ScTi3N4 (Cmmm, orthorhombic)
functional: r2SCAN meta-GGA
magnetic moment: 0.0 μB/atom

KCo2Se2 (I4/mmm, tetragonal)
functional: DFT (PBEsol)
magnetic moment: 0.4 μB/atom

VCoIr (P63/mmc)
functional: r2SCAN meta-GGA
magnetic moment: 0.0 μB/atom

NiRhAl2 (Fm-3m, cubic)
functional: r2SCAN meta-GGA
magnetic moment: 0.0 μB/atom

Ni3Rh13 (Amm2, orthorhombic)
functional: r2SCAN meta-GGA
magnetic moment: 0.7 μB/atom

CrTiSe4 (P2/m, monoclinic)
functional: r2SCAN meta-GGA
magnetic moment: 0.4 μB/atom

PtTi3N2 (P63/mmc, hexagonal)
functional: r2SCAN meta-GGA
magnetic moment: 0.0 μB/atom

Zr5Pb3O (P63/mcm)
functional: r2SCAN meta-GGA
magnetic moment: 0.0 μB/atom

γ-lithium iron(III) oxide
functional: r2SCAN meta-GGA
magnetic moment: 0.0 μB/atom

VTe3 (Cmcm)
functional: r2SCAN+rVV10
magnetic moment: 0.0 μB/atom

Fe2Ir3 (R-3m, rhombohedral)
functional: r2SCAN meta-GGA
magnetic moment: 0.0 μB/atom

BaZrTe3 (Pnma, orthorhombic)
functional: r2SCAN meta-GGA
magnetic moment: 0.0 μB/atom

K2Al2Sb2O7 (P-3m1, trigonal)
functional: r2SCAN meta-GGA
magnetic moment: 0.0 μB/atom

CsLaTe2 (R-3m, rhombohedral)
functional: r2SCAN+rVV10
magnetic moment: 0.0 μB/atom

LiNbO3-type gallium ferrite
functional: r2SCAN meta-GGA
magnetic moment: 0.0 μB/atom
measured: FeGaO3 (orthorhombic Pc2_1n, Pna21): saturation moment per atom = 0.09 μB (ceramic, 5 K, vibrating sample magnetometry)

MoFe2B4 (Immm, orthorhombic)
functional: r2SCAN meta-GGA
magnetic moment: 0.0 μB/atom

MnAl4 (I4/m, tetragonal)
functional: r2SCAN meta-GGA
magnetic moment: 0.0 μB/atom

lead polonide (Fm-3m, cubic)
functional: r2SCAN+rVV10
magnetic moment: 0.0 μB/atom

nickel orthotitanate (Fd-3m, cubic)
functional: r2SCAN meta-GGA
remark: the magnetic order is undecided
magnetic moment: 0.6 μB/atom

CaGe (Cmcm)
functional: r2SCAN meta-GGA
magnetic moment: 0.0 μB/atom

Li4Y3VO8 (C2)
functional: r2SCAN+U
magnetic moment: 0.0 μB/atom

CaGa6 (P4/mmm, tetragonal)
functional: r2SCAN meta-GGA
magnetic moment: 0.0 μB/atom

LiPr2OsO6 (P21/c)
functional: r2SCAN meta-GGA
remark: 4f moments left out
magnetic moment: 0.0 μB/atom

Ba2MgC6O6N6 (R-3, rhombohedral)
functional: r2SCAN meta-GGA
magnetic moment: 0.0 μB/atom

B1 lithium hydride
functional: r2SCAN meta-GGA
magnetic moment: 0.0 μB/atom

Li2Mn(CO3)(PO4) (P-1, triclinic)
functional: r2SCAN+U
remark: the magnetic order is undecided
magnetic moment: 0.0 μB/atom

WRu3 (P-6m2, hexagonal)
functional: r2SCAN meta-GGA
magnetic moment: 0.0 μB/atom

ScMgIn (P-62m, hexagonal)
functional: r2SCAN meta-GGA
magnetic moment: 0.0 μB/atom

MgMoF6 (R-3, rhombohedral)
functional: r2SCAN+U
remark: the magnetic order is undecided
magnetic moment: 0.2 μB/atom

Zr8Co2N (C2/m, monoclinic)
functional: r2SCAN meta-GGA
magnetic moment: 0.0 μB/atom

KMn3S6 (P-3m1, trigonal)
functional: r2SCAN+rVV10
remark: the magnetic order is undecided
magnetic moment: 1.0 μB/atom

Tl2HgSnSe4 (I-42m, tetragonal)
functional: r2SCAN meta-GGA
magnetic moment: 0.0 μB/atom